Simulation summary

HfSnO4 in P-4m2 / GW (G0W0@PBE) / calculated bandgap energy 3.19 eV
RbAsF6 (rubidium hexafluoroarsenate) in R-3 / HSE06@PBE / calculated bandgap energy 8.18 eV
CdBiS2Cl in Pnma, -3% biaxial strain in the (100) plane / HSE06@PBE / calculated bandgap energy 3.04 eV
CdZnW2O8 in P2, -0.8% biaxial strain in the (100) plane / GGA-PBEsol / calculated bandgap energy 2.90 eV
zinc-blende ZnS in F-43m / PBE0@PBE / calculated bandgap energy 4.16 eV [expt.: band gap 3.67 eV (sphalerite)]
Sr2HfSnO6 in P4/mmm, at 6 GPa / HSE06@PBE / calculated bandgap energy 4.94 eV
MoSSe in P-3m1 / vdW-DF-cx / calculated bandgap energy 0.60 eV [expt.: MoSSe (P3m1): optical gap 1.78 eV (film, 1 layer, 0 K, photoluminescence of the neutral exciton)]
PtFe5 in P-3m1 / r²SCAN / calculated bandgap energy 0.00 eV
ordered Zr0.5Hf0.5C in P4/mmm, fixed ZrTiC2 cell / GGA-PBEsol / calculated bandgap energy 0.00 eV
CaCO3 in Ama2 / HSE06@PBE / calculated bandgap energy 6.72 eV
Ga2Al4AsPSb4 in P3m1, -1.6% biaxial strain in the (0001) plane / PBE0@PBE / calculated bandgap energy 1.40 eV
MoMn3O8 in P2/m, +2% biaxial strain in the (001) plane / LDA / calculated bandgap energy 0.00 eV